Computed values

SrCaRhGa (space group R3m) | SevenNet-l3i5 (machine-learned potential) | lowest optical phonon at the zone centre (negative if imaginary) 73.15 cm⁻¹
Ca2SnPtO6 (space group C2/m) | PET-OMAD-S (machine-learned potential) | transverse speed of sound in a polycrystal 3.181 km/s | elastic Debye temperature 464.9 K
PdPtGe2S4Se2 (space group Cm) | r²SCAN+rVV10 | volume 22.5 Å³/atom
Ga2SiSe (space group I-42d) | PET-OMAD-S+D3(BJ) (machine-learned potential) | elastic constant C44 43.29 GPa | Poisson's ratio (Hill average) 0.281 | longitudinal speed of sound in a polycrystal 4.855 km/s | transverse speed of sound in a polycrystal 2.680 km/s | elastic Debye temperature 316.4 K
Cd2SiS4 (space group I-42m) | DFT-r2SCAN (remark: without LO-TO splitting) | highest zone-center phonon 529 cm-1
Li2CaPbBr6 (space group R3) | DFT-PBEsol | elastic Debye temperature 161.0 K
La6In2NO (space group Fm-3m) | DFT (LDA) | volume 24.9 Å³/atom
CuS (space group P63mc), under biaxial strain of +2.4% in the (0001) plane | DFT-r2SCAN | strain normal to the (0001) plane -2.401 %
half-Heusler TiIrSb (space group F-43m), uniaxial strain ε = +2.4% along [110] | DFT-PBEsol | volume 19.1 Å³/atom
Ca4P2ClI (space group R-3m) | mBEEF | volume 28.4 Å³/atom
CaPtAu2 (space group P4/mmm) | DFT-PBEsol (remark: without LO-TO splitting) | highest zone-center phonon 250 cm-1
stannite-type Cu2ZnSiTe4, uniaxial strain ε = +1.5% along [110] | DFT-r2SCAN | energy relative to the unstrained cell 1.347 meV/atom | uniaxial stress, positive in tension 1.078 GPa
MgCd3O4 (space group P-43m) | AM05 | volume 15.2 Å³/atom
Mo5Si (space group Cmmm) | vdW-DF3-opt1 | calculated band gap 0.00 eV
Heusler Co2FeSi, uniaxial strain ε = -1.2% along [001] | r²SCAN+SOC | magnetic moment 1.49 μB/atom [measured: unstrained Co2FeSi (L2_1 Heusler, Fm-3m): saturation moment per atom = 1.492 μB (5 K, SQUID magnetometry)]
TiCu2 (space group Cmcm) | DFT-HSE06 (remark: doubtful: it includes the strain energy of another functional's geometry) | formation energy -0.06 eV/atom